DFT results

With GGA-PBEsol, we obtain for Sr2CN2F2 (P-3m1, No. 164) (remark: doubtful: two programs disagree under PBEsol) a κl,avg (300 K) of 5.498 W/mK, a lattice thermal conductivity parallel to c (300 K) of 3.966 W/mK and a κl,avg (300 K, no isotope scattering) of 5.507 W/mK.

Calculations on TaV2Mo5 (I4/mmm, No. 139) with GGA-PBEsol yield a density of states within about 0.2 eV of the Fermi energy of 0.547 states/eV per atom, a GH of 100.5 GPa, a Hill-averaged Young's modulus of 266.2 GPa, an elastic constant C11 of 374.9 GPa, an elastic constant C12 of 218.8 GPa and an elastic constant C13 of 159.7 GPa.

With rMS-RPBEl, we obtain for InAl3N3P (Pm, No. 6) a heat of formation of -0.64 eV/atom.

Calculations on Hg7S5Se2 (R3m, No. 160) with PET-OMAD-S (machine-learned potential) yield a heat of formation of -0.19 eV/atom.

With HSE, we obtain for dhcp Pd (remark: without LO-TO splitting) a highest-frequency Γ mode without LO–TO splitting of 222 cm-1.

Calculations on beta-GaSe (biaxial ε∥ = +2%, (10-10) plane) with PBEsol+D3(BJ) (remark: without LO-TO splitting) yield a highest-frequency Γ mode without LO–TO splitting of 308 cm-1. Experiment gives unstrained GaSe (hexagonal layered (beta), P63/mmc) a highest zone-centre phonon of 306.4 cm⁻¹ (single crystal, Raman scattering).

With HSE, we obtain for LaAlF6 (Fm-3m, No. 225) a length of lattice vector a of 8.279 Å, a ρ_calc of 3.276 g/cc and an average nearest-neighbor distance ⟨dNN⟩ of 1.875 Å.

With r²SCAN, we obtain for Nb2AlC (R3m) (remark: without LO-TO splitting) a highest-frequency Γ mode without LO–TO splitting of 632 cm-1.

With HSE, we obtain for InSnSb (P3m1, No. 156) (uniaxial strain ε = +0.75% along [0001]) a volume per atom of 29.6 A^3/atom.

With r²SCAN, we obtain for Mg2HgZnTeS3 (Cm, No. 8) a volume per atom of 24.9 A^3/atom.

With GGA-PBEsol, we obtain for CsKAg2Te2 (P-3m1) a directionally averaged hole effective mass (harmonic mean) of 0.123 m₀, a GH of 15.57 GPa, a Hill-averaged Young's modulus of 39.16 GPa, an elastic constant C11 of 72.67 GPa and an elastic constant C12 of 32.55 GPa.

Calculations on Al2BiSbTe4 (P2/m) with AM05 yield a volume per atom of 27.1 A^3/atom.

With AM05, we obtain for Ti4MoV3C4 (R3m) a density of states within about 0.4 eV of the Fermi energy of 0.869 states/eV per atom.

Calculations on BeZn4SeTe4 (Imm2, No. 44) with GGA-PBEsol yield a heat of formation of -0.42 eV/atom.

Calculations on Ti6PdIn (Pm-3, No. 200) with LAK (remark: doubtful: it includes the strain energy of another functional's geometry) yield a heat of formation of -0.14 eV/atom.

With r²SCAN, we obtain for Ti2ZrMo2 (R-3m) a phonon contribution to the basal-plane electrical resistivity at 300 K of 79.74 μΩ·cm, a phonon-limited electrical resistivity ρc at 300 K of 44.07 μΩ·cm, an EPC constant λ of 0.939 and an average distance an electron travels between collisions at 300 K of 2.098 nm.

Calculations on cadmoselite (CdSe) (biaxial ε∥ = +1.6%, (11-20) plane) with PET-OMAD-S (machine-learned potential) yield a total energy per atom referenced to zero strain of 3.026 meV atom⁻¹ and a mean in-plane stress σ∥ (positive = tensile) of 1.113 GPa.

Calculations on gamma-TaNO (uniaxial strain ε = -4.5% along [001]) with DFT-LDA yield a theoretical smallest valence-to-conduction band gap at the same k-point of 2.243 eV. When unstrained TaNO (C2/m) is measured, the smallest direct gap is 2.59 eV (powder, optical).

Calculations on Sr2Cu2Al (Immm, No. 71) with GGA-PBEsol yield a lowest optical-branch frequency at the BZ center (negative for an imaginary mode) of 95.76 cm-1.

Calculations on RhB2 (Pmmn, No. 59) with rMS-RPBEl yield a density of states within about 0.2 eV of the Fermi energy of 0.477 states/eV per atom.

Calculations on LaAu2Zn2 (I4/mmm, No. 139) (uniaxial strain ε = +0.5% along [001]) with HISS+SOC yield a volume per atom of 21.0 A^3/atom.

With DFT-LDA, we obtain for Cu2ZnSnS2Se2 (Fmm2, No. 42) a heat of formation of -0.47 eV/atom.

With TASK, we obtain for Cd3ZnTe3S (Pmm2, No. 25) (uniaxial strain ε = -2% along [001]) a theoretical smallest valence-to-conduction band gap at the same k-point of 1.737 eV.

Calculations on MoAlB4 (P6/mmm, No. 191) with PET-OMat-S (machine-learned potential) yield a lowest optical-branch frequency at the BZ center (negative for an imaginary mode) of 148.2 cm-1.